| Compound | Space group | Case | Method | Result | measured |
|---|---|---|---|---|---|
| C54 RuAl2 | - | +0.75% uniaxial strain along [010] | hybrid DFT (HSE06) | cell parameter a 4.687 Å; cell length b 8.026 Å; cell parameter along the c axis 8.737 Å; ρ_calc 6.267 g/cm^3; ⟨d_NN⟩ 2.558 Å; min. Al–1NN distance 2.558 Å | RuAl2 (Fddd): a = 4.716, b = 8.011, c = 8.788 Å (powder, X-ray Rietveld refinement, on the paper's own axes); unstrained RuAl2 (Fddd): density = 6.206 g/cm³ (X-ray) |
| VPd2Zn | Fmmm | - | DFT (PBEsol) | cell parameter a 5.486 Å; cell length b 5.492 Å; cell parameter along the c axis 7.371 Å; ρ_calc 9.846 g/cm^3; ⟨d_NN⟩ 2.676 Å | - |
| InGa4P2As3 | R3m | at 4 GPa | hybrid DFT (HSE06) | cell parameter a 3.952 Å; cell parameter along the c axis 48.51 Å; ρ_calc 5.166 g/cm^3; ⟨d_NN⟩ 2.386 Å; min. P–1NN distance 2.324 Å; maximum first-shell P–neighbour separation r_max 2.467 Å | - |
| Sc2SbSe | R-3m | - | DFT (PBEsol) | cell parameter a 3.942 Å; cell parameter along the c axis 19.57 Å; ρ_calc 5.497 g/cm^3; ⟨d_NN⟩ 2.769 Å | - |
| tetragonal Li2RaSiS4 | I-42m, #121 | - | DFT (r2SCAN) | cell parameter a 6.659 Å; cell parameter along the c axis 8.286 Å; ρ_calc 3.582 g/cm^3; ⟨d_NN⟩ 2.380 Å | - |
| rhombohedral calcium zirconium nitride (CaZrN2) | R-3m, #166 | +1% biaxial strain in the (0001) plane | DFT (r2SCAN) | cell parameter a 3.347 Å; cell parameter along the c axis 16.75 Å; ρ_calc 4.884 g/cm^3; ⟨d_NN⟩ 2.330 Å; min. Ca–1NN distance 2.508 Å; maximum first-shell Ca–neighbour separation r_max 2.508 Å | - |
| Ag2HgGeSSe3 | Cm | - | DFT (r2SCAN) | cell parameter a 8.244 Å; cell length b 8.298 Å; cell parameter along the c axis 7.236 Å; ρ_calc 6.153 g/cm^3; ⟨d_NN⟩ 2.410 Å; angle between the a and c axes of the conventional cell 124.3 degrees | - |
| tetragonal ordered ZnS0.5Se0.5 | P-4m2, #115 | at 1.5 GPa | hybrid DFT (HSE06) | cell parameter a 3.908 Å; cell parameter along the c axis 11.03 Å; ρ_calc 4.765 g/cm^3; ⟨d_NN⟩ 2.382 Å; min. S–1NN distance 2.351 Å; maximum first-shell S–neighbour separation r_max 2.351 Å | - |
| tetragonal molybdenum oxide tetrachloride | I4, #79 | - | r2SCAN+D3(BJ) | cell parameter a 8.331 Å; cell parameter along the c axis 4.035 Å; ρ_calc 3.009 g/cm^3; ⟨d_NN⟩ 2.090 Å; average Cl nearest-neighbor distance 2.292 Å | - |
| trigonal ordered Mg0.5Zn0.5O | P3m1, #156 | +4.5% uniaxial strain along [0001] | DFT (r2SCAN) | cell parameter a 3.219 Å; cell parameter along the c axis 5.361 Å; ρ_calc 4.199 g/cm^3; ⟨d_NN⟩ 1.980 Å; min. Zn–1NN distance 1.994 Å; maximum first-shell Zn–neighbour separation r_max 1.997 Å | - |
| tetragonal ordered K0.5Rb0.5MgSb | P4mm, #99 | - | DFT (r2SCAN) | cell parameter a 4.853 Å; cell parameter along the c axis 8.442 Å; ρ_calc 3.480 g/cm^3; ⟨d_NN⟩ 3.176 Å; mean interatomic distance between potassium and its 18 nearest neighbouring atoms 4.147 Å | - |
| C49 hafnium disilicide | Cmcm, #63 | at 4 GPa | DFT (r2SCAN) | cell parameter a 3.628 Å; cell length b 14.37 Å; cell parameter along the c axis 3.619 Å; ρ_calc 8.260 g/cm^3; ⟨d_NN⟩ 2.536 Å; min. Hf–1NN distance 2.666 Å | HfSi2 (Cmcm): a = 3.677, b = 14.55, c = 3.649 Å (X-ray diffraction, on the paper's own axes); HfSi2 (Cmcm) at ambient pressure: density = 7.98 g/cm³ (theoretical density) |